Simulation summary

Experiment gives Ag2BaGeSe4 (I222) a volume of 26.44 Å³/atom (diffraction). r2SCAN gives Ag2BaGeSe4 [I222, no. 23] an atomic volume of 27 Å^3/atom.

As measured, SiC (hexagonal, P63mc) has a band gap of 3.26 eV. HSE06 predicts that 36H-silicon carbide has a computed electronic band gap of 2.7 eV.

r²SCAN+rVV10 predicts that Hf3Cl10 (hafnium chloride) [P-1, no. 2] has an atomic volume of 28 Å^3/atom.

r2SCAN gives MgNb2MoH4 [P4/mmm] a net magnetization of 0.0 Bohr magnetons per atom.

PBE gives the Lu-Mg-Rh-Pd compound Lu3Mg3RhPd2 [P-62m, no. 189] a computed electronic band gap of 0.0 eV.

PBEsol predicts that the Zr-Bi compound Zr3Bi [Pm-3n, no. 223] has a bulk resistivity at room temperature of 109 μΩ cm.

HSE06 predicts that scandium thiophosphate [C2/m, no. 12] has a computed minimum vertical gap between the valence and conduction bands of 2.53 eV.

r2SCAN gives TlNbTe2 [P-6m2] (wavelength: 633, thickness: 10) a b* component in CIE L*a*b* color space of 3, a CIE 1976 a,b chroma of 4, a solar absorptance of a flat surface of 60 %, a daylight transmittance at a film thickness of 10 nm of 43 %, a photon-energy span of the hyperbolic band of 0.18 eV and a difference in %R between polarizations (λ = 633 nm) of 7 points.

r²SCAN+rVV10 with independent particles and HSE06's gap, at 589 nm gives HgCd3Se4 (mercury cadmium selenide) [C2/m, no. 12] (gap: HSE06, wavelength: 589, thickness: 500) a real part of the refractive index at 589 nm (provided the direct gap exceeds the photon energy) of 3.22 and a birefringence at 589 nm (if below the direct band gap) of 1.020.

r²SCAN+rVV10 predicts that the Ti-Nb-In compound TiNbIn [I4mm, no. 107] has a net magnetization of 0.0 Bohr magnetons per atom.

r2SCAN gives P2Se2S [P1, no. 1] a high-frequency relative permittivity of 6.63.

r²SCAN+rVV10 predicts that CaCd2Sb2 [P-3m1] (temperature: 300) has a lattice thermal conductivity along the most conductive direction at 300 K (BTE, r2SCAN) of 2.38 W/m·K, a κ_lat along the lowest-conductivity axis (T = 300 K, BTE, r²SCAN) of 1.80 W/m·K, a ratio of largest to smallest principal lattice thermal conductivity at 300 K from the phonon Boltzmann equation at the r²SCAN level of 1.32, a mean κ_lat at 300 K with no phonon–isotope scattering (r2SCAN phonon BTE) of 2.20 W/m·K, a ⟨Γ/ω⟩ (phonon BTE, r2SCAN, 300 K) of 3.7 % and a κ-weighted median phonon MFP (r2SCAN, BTE, 300 K) of 38.5 nm.

HSE06 with spin-orbit coupling predicts that the Cs-Hg-Bi compound CsHgBi [P63/mmc, no. 194] has a HSE06 band gap including spin–orbit coupling of 0.90 eV and a HSE06 topological band gap of 0.90 eV.

HSE06 gives Ca2BeN2 (calcium beryllium nitride) [I4/mmm, no. 139] a formation enthalpy of -1.0 eV per atom.

r2SCAN gives LiDyO2 (lithium dysprosium oxide) [P21/c, no. 14] a density ρ of 6.47 g/cm3 and a decomposition energy (negative if stable) of 13 meV per atom.

r2SCAN gives Li3Fe2O5 (lithium iron oxide) [C2/m, no. 12] a computed electronic band gap of 0.4 eV.

r2SCAN predicts that CaIr3B2 (calcium iridium boride) [P6/mmm, no. 191] has a density ρ of 13.32 g/cm3, an atomisation energy per atom of 6.62 eV per atom and a DOS(E_F) of 0.16 per eV per atom.

r²SCAN+D4 predicts that H5IO3 [Pc, no. 7] has a computed minimum vertical gap between the valence and conduction bands of 2.34 eV.

r2SCAN predicts that Zn2SiO4 [I-42d] has a net magnetization of 0.0 Bohr magnetons per atom.

r²SCAN, of the electrons alone, at long wavelengths gives NaH3F4 [R32] a RI of 1.289 and a refractive index anisotropy (Δn) of 0.055.

Boltzmann equation in PET-MAD, on a structure that the potential relaxed and DFT didn't predicts that spinel zinc rhodium oxide (temperature: 300) has a relative coherence contribution to the lattice thermal conductivity at 300 K (BTE, machine-learned potential) of 1 %, a relative contribution of four-phonon processes to the scattering of heat-carrying modes at 300 K, from the Boltzmann transport equation with a machine-learned potential of 7 % and a phonon mean free path at which the normalized cumulative κ_L reaches 0.5 (BTE with an MLFF, T = 300 K) of 144.0 nm.

r2SCAN gives NaAuSi (sodium gold silicide) [Imm2, no. 44] a density ρ of 7.25 g/cm3, an atomisation energy per atom of 3.36 eV per atom and a DOS(E_F) of 0.25 per eV per atom.

PBE, for the best-conducting or the mean polarisation predicts that Sc2NiCu [Fm-3m] (wavelength: 800, thickness: 10) has a lowest plasmon energy (best-conducting or mean polarization) of 13.13 eV.

r2SCAN gives ZrTiS4 [P2/m] an atomic volume of 22 Å^3/atom.